compound & space group & observed & method & remark & calculated band gap [eV] \\
\hline
SnCl₂F₂ & Cmce, #64 & - & r2SCAN+rVV10 & - & 2.99 \\
CrSBr & I41md & CrSBr (FeOCl-type layered, Pmmn): band gap 1.54 eV (scanning tunnelling spectroscopy) & HSE06 & - & 2.15 \\
Nb₃Os & Fm3̄m, #225 & Nb3Os (Pm-3n): band gap 0 eV (a metal, no gap) & r²SCAN & - & 0.00 \\
SrPb(BO₃)₂ & R3̄, #148 & - & r²SCAN & - & 2.53 \\
PtHf₂Se₄S₂ & P3m1, #156 & - & HSE06 & - & 1.02 \\
HoNiSi₃ & Cmmm, #65 & - & r²SCAN & 4f levels left out & 0.00 \\
RbCaI3 & Pnma & - & HSE06 & - & 5.11 \\
LiHf₃N₄ & R3̄m, #166 & - & r²SCAN & - & 0.00 \\
Na₂SO₄ & C2, #5 & - & HSE06 & - & 6.59 \\
Zr₆FeSn₂ & P6̄2m, #189 & - & r²SCAN & - & 0.00 \\
LiC₂O₂ & I4/m, #87 & - & DD-r2SCANH & - & 6.88 \\
Ga2Te3 & Cc & Ga2Te3 (sphalerite type, F-43m): band gap 1.1 eV & HSE06 & - & 1.45 \\